{"compound": "orthorhombic FeCoNi", "space_group": "Imm2", "system": "(0 1 0) facet, 7.0 Å thick layer", "method": "EAM (force field)", "E_surf [J m⁻²]": 1.85}
{"compound": "rhombohedral Li8PbO6 (octalithium plumbate)", "space_group": "R-3", "system": "neutral Li self-interstitial, vs. pure elements, 30 atoms/cell", "method": "vdW-DF-cx", "defect formation energy [eV]": -0.44}
{"compound": "CoPdSi2", "space_group": "P21/m", "system": "(010) surface, 4.9 Å film", "method": "PBE", "E_surf [J m⁻²]": 1.67}
{"compound": "trigonal Si3Ge2Sn", "space_group": "P3m1", "system": "neutral interstitial H atom, (0001) biaxial strain ε = +1% (indexed on the ordered crystal's axes), 24 atoms per cell", "method": "HSE06", "theoretical width of the largest electronic gap close to EF [eV]": 0.612, "theoretical gap between the highest occupied and lowest unoccupied levels [eV]": 0.000}
{"compound": "zinc-blende GaAs", "space_group": "F-43m", "system": "neutral Ga vacancy, 54-atom cell, As-rich", "method": "MACE-MPA-0 (machine-learned potential)", "defect formation energy [eV]": 1.34}
{"compound": "tetragonal CaPd2As2", "space_group": "I4/mmm", "system": "(1 0 0) facet, 6.4 Å thick layer", "method": "LDA", "theoretical electronic band gap [eV]": 0.00, "observed": "bulk CaPd2As2 (ThCr2Si2 type, collapsed tetragonal, I4/mmm): band gap 0 eV (a metal, no gap)"}
{"compound": "tetragonal Cd2HgTe3", "space_group": "I-4m2", "system": "(1 0 0) facet, 9.4 Å thick layer", "method": "PBE", "electron affinity [eV]": 4.17}
{"compound": "monoclinic Sn4Ge4Se7Te", "space_group": "Pm", "system": "neutral Sn vacancy (site 4 of 4), 32-atom supercell", "method": "LDA", "theoretical gap between the highest occupied and lowest unoccupied levels [eV]": 0.000}
{"compound": "wurtzite lithium chloride", "system": "(10-10) facet, 13.6 Å thick layer", "method": "LDA", "electron affinity [eV]": 2.22}
{"compound": "monoclinic Ga3PAsSb", "space_group": "Cm", "system": "(0 1 0) facet, 6.2 Å thick layer", "method": "PBEsol", "electron affinity [eV]": 4.76}
{"compound": "trigonal Hf4Se4Te3S", "space_group": "P3m1", "system": "2D sheet, 1 monolayer", "method": "r2SCAN", "remark": "doubtful", "electron affinity [eV]": 4.87}
{"compound": "hcp aluminum", "space_group": "P63/mmc", "system": "(10-10) facet, 14.8 Å thick layer", "method": "r2SCAN", "remark": "doubtful: it includes the strain energy of another functional's geometry", "E_surf [J m⁻²]": 0.93, "observed": "Al (Fm-3m): mean surface energy 0.98 J/m² (crystal-vapor)"}
{"compound": "Nb", "space_group": "Im-3m", "system": "(110) surface, 18.7 Å film", "method": "EAM (force field)", "E_surf [J m⁻²]": 2.04, "observed": "Nb (Im-3m): mean surface energy 2.1 J/m² (high temperature, printed temperature unit doubtful)"}
{"compound": "Ac (actinium)", "system": "(110) slab, film thickness ~10 Å", "method": "rev-vdW-DF2", "theoretical electronic band gap [eV]": 0.00}
{"compound": "trigonal Ga3AlIn2N6", "space_group": "P31m", "system": "(10-10) facet, 4.9 Å thick layer", "method": "PBEsol", "E_surf [J m⁻²]": 1.71}
{"compound": "rhombohedral InGaO3", "space_group": "R-3", "system": "(0001) facet, 18.8 Å thick layer", "method": "PBE", "remark": "doubtful: it includes the strain energy of another functional's geometry", "E_surf [J m⁻²]": 1.07}
{"compound": "orthorhombic Ba2ZnSb2", "space_group": "Ibam", "method": "PBE", "crystal density [g/cc]": 5.270, "average nearest-neighbor distance ⟨dNN⟩ [angstrom]": 3.045, "lattice parameter a [angstrom]": 7.280, "length of lattice vector b [angstrom]": 14.31, "length of lattice vector c [angstrom]": 7.061, "mean nearest-neighbour (NN) distance of antimony for a coordination number of 2 [angstrom]": 2.810, "observed": "a = 7.192, b = 14.133, c = 6.96 Å (200 K, diffraction, on the paper's own axes)"}
{"compound": "trigonal ZrSnS4", "space_group": "P-3m1", "system": "neutral S vacancy (next to 3 Zr), vs. pure elements, 24 atoms/cell", "method": "PBEsol", "remark": "doubtful: it includes the strain energy of another functional's geometry", "defect formation energy [eV]": 3.56}
{"compound": "KInSn", "space_group": "F-43m", "method": "LDA", "remark": "doubtful", "density of states within about 0.4 eV of the Fermi energy [states/eV per atom]": 0.114}
{"compound": "cubic CuAu3", "space_group": "Pm-3m", "system": "(1 1 1) facet, 4.6 Å thick layer", "method": "PBE", "remark": "doubtful: it includes the strain energy of another functional's geometry", "E_surf [J m⁻²]": 0.94}
{"compound": "trigonal In2BPSb2", "space_group": "P3m1", "system": "(11-20) facet, 6.3 Å thick layer", "method": "r2SCAN+SOC", "density of states within about 0.2 eV of the Fermi energy [states/eV per atom]": 0.187}
{"compound": "InAl2As3", "space_group": "I-4m2", "system": "(100) surface, 6.2 Å film", "method": "SCAN", "theoretical electronic band gap [eV]": 0.38}
{"compound": "orthorhombic Ti4PtAl7", "space_group": "Pmmm", "method": "RPBE", "density of states within about 0.4 eV of the Fermi energy [states/eV per atom]": 0.567}
{"compound": "rhombohedral ZnGeBr6", "space_group": "R3", "system": "2D sheet, 2-layer stack", "method": "PET-MAD-S 1.6+D3(BJ) (machine-learned potential)", "cleavage energy Ecl [J m⁻²]": 0.22}